PBE+U run on cobalt indium iron oxide (Co2InFeO5) (P63/mmc) finished: largest spin moment on one atom = 4.300 μB
GGA-PBEsol run on NaSr2AsCl2 (P-6m2) (remark: without LO-TO splitting) finished: highest zone-center phonon = 208 cm-1
GGA-PBEsol run on yttrium tantalum oxide (YTaO4) (P-4m2), under 3 GPa finished: volume = 11.0 Å³/atom [experimental value: YTaO4 (P2/c) at ambient pressure: volume = 12.21 Å³/atom (diffraction)]
revPBE run on barium strontium niobium oxide (Ba3SrNb2O9) (P63/mmc), under 2 GPa finished: electron effective mass = 1.45 m_e
SevenNet-0 (machine-learned potential) run on MnVP2Br2 (Pm) finished: formation energy = -0.33 eV/atom
PET-OMAD-S (machine-learned potential) run on calcium cadmium oxide (Ca3CdO4) (Cmmm), -1% uniaxial deformation along [100] finished: volume = 13.3 Å³/atom
MACE-MPA-0 (machine-learned potential) run on AgIn (P3m1), +0.8% biaxial strain in the (0001) plane finished: volume = 21.8 Å³/atom
PET-OMat-S (machine-learned potential) run on FeO3SSc2 (P-6m2) (remark: doubtful: it relaxed to a cell whose proportions differ from the given one's by over 8%; without LO-TO splitting) finished: highest zone-center phonon = 490 cm-1